DFT results

Q: What does DFT-LDA give for alpha-yttrium?
A: The spin moment of Y is 0.00 μB.

Q: What does r2SCAN+D4 give for calcium fluoride (CaF2) in Fm-3m?
A: The isotropic shear modulus is 44.8 GPa, the isotropic Young's modulus is 116 GPa, the isotropic Poisson's ratio is 0.288, the elastic constant C11 is 174 GPa, the elastic constant C12 is 49.6 GPa and the elastic constant C13 is 49.6 GPa.
Experiment gives it a shear modulus of 42.5 GPa (fluorite), a Young's modulus of 96 GPa, a Poisson's ratio of 0.29 (cubic, polycrystal, 293 K), a C11 of 164.2 GPa (single crystal, 298 K) and a C12 of 44.5 GPa (at room temperature, on a single crystal).

Task: estimate the LAK result for siderite (FeCO3) in R-3c.
Answer: bulk modulus 121 GPa
When FeCO3 (R-3c) is measured, the bulk modulus is 123.7 GPa (siderite, adiabatic).

Task: estimate the HSE06 hybrid DFT result for Ag2 Nb1 P2 S8 in Pnma (at the r²SCAN equilibrium geometry).
Answer: calculated band gap 2.6 eV

Q: What does BLYP give for EuPO4 in P21/c?
A: The volume is 13 Å³ per atom.
Experiment gives EuPO4 (P21/c) a volume of 11.73 Å³/atom (diffraction).

Q: What does r2SCANh give for Ag2 Ge1 In2 Se6 in Cc (structure from r2SCAN with the rVV10 vdW correction)?
A: The calculated least direct gap is 1.37 eV.
Measurements on it find an optical gap of 1.59 eV (single crystal, 200 K).

Task: estimate the revPBE result for sursassite (Mn2Al3Si3O11(OH)3).
Answer: isotropic shear modulus 66.1 GPa, isotropic Young's modulus 166 GPa, isotropic Poisson's ratio 0.257, elastic constant C11 181 GPa, elastic constant C12 74.4 GPa and elastic constant C13 69.3 GPa

Q: What does r2SCANh give for Heusler Ni2MnSn?
A: The spin moment of Ni is 0.32 μB and the spin moment of Mn is 4.05 μB.

Q: What does G0W0@r2SCAN give for pyrite-type zinc disulfide (at the r²SCAN equilibrium geometry)?
A: The calculated least direct gap is 3.11 eV.

Task: estimate the PBE0 result for Ba1 O5 Y2 Zn1 in Pnma.
Answer: formation energy -3.0 eV per atom

Task: estimate the optB88-vdW result for Cu1 La3 O2 S3 in Pnma.
Answer: volume 19 Å³ per atom
Measurements on it find a volume of 19.20 Å³/atom (diffraction).

Task: estimate the r2SCAN+rVV10 result for KI in Fm-3m.
Answer: electronic permittivity 2.80
When it is measured, the electronic permittivity is 2.69 (NaCl type).

Q: What does DFT (PBEsol) give for Sr(NO3)2 in Pa-3?
A: The static dielectric constant is 6.
In experiments on Sr(NO3)2 (Pa-3), the static permittivity is 5.17 (Sr(NO3)2 structure, polycrystal, 298 K).

Q: What does PBE+U give for Yb2Ni12P7 in P-6?
A: The longitudinal speed of sound is 5.28 km/s, the transverse speed of sound is 2.70 km/s and the Debye temperature is 384 K.

Task: estimate the r2SCAN meta-GGA result for Br6 Te1 Tl2 in P4/mnc.
Answer: lattice constant a 7.411 Å and lattice constant c 11.125 Å
In experiments on Br6 Te1 Tl2 (P4/mnc), a = 7.468 Å (X-ray powder diffraction).

Task: estimate the BLYP result for KZn4(BO3)3 in P2/c.
Answer: volume 14 Å³ per atom
Experimentally, KZn4(BO3)3 (P2/c) has a volume of 12.70 Å³/atom (diffraction).

Task: estimate the r2SCAN+D4 result for cerium tritelluride (CeTe3) in Cmcm.
Answer: formation energy -1.2 eV per atom

Q: What does r2SCAN+D4 give for huanzalaite (magnesium tungstate)?
A: The lattice constant a is 4.671 Å, the lattice constant b is 5.669 Å, the lattice constant c is 4.912 Å and the cell angle β is 90.47 degrees.
Experiment gives it a = 4.689, b = 5.675, c = 4.928 Å (wolframite, powder x-ray diffraction, on the paper's own axes).

Q: What does DFT (PBEsol) give for B2 iron monoaluminide?
A: The volume is 12 Å³ per atom.
Measurements on it find a volume of 12.32 Å³/atom (diffraction).

Q: What does r2SCAN meta-GGA give for Al3 F14 Na5 in P4/mnc?
A: The volume is 11 Å³ per atom.
Experiment gives Al3 F14 Na5 (P4/mnc) a volume of 11.63 Å³/atom (diffraction).

Task: estimate the SCAN result for hemimorphite (Zn4Si2O7(OH)2·H2O).
Answer: lattice constant a 8.395 Å, lattice constant b 10.707 Å and lattice constant c 5.075 Å
Measurements on it find a = 8.37, b = 10.722, c = 5.118 Å (orthorhombic hemimorphite, single crystal, single-crystal X-ray diffraction, on the paper's own axes).

Q: What does revPBE give for I5 La1 O16 V1 in P21/c?
A: The volume is 17 Å³ per atom.
In the lab, it shows a volume of 15.52 Å³/atom (293 K, diffraction).

Task: estimate the BEEF-vdW result for bismuth telluroiodide (BiTeI) in P3m1 (remark: without LO-TO splitting).
Answer: highest zone-center phonon 142 cm⁻¹
In the lab, it shows a highest zone-centre phonon of 150 cm⁻¹ (trigonal layered ambient-pressure phase, single crystal, polarised Raman spectroscopy).

Q: What does r2SCANh give for B3 aluminum antimonide?
A: The Debye temperature is 303 K.
When it is measured, the Debye temperature is 292 K.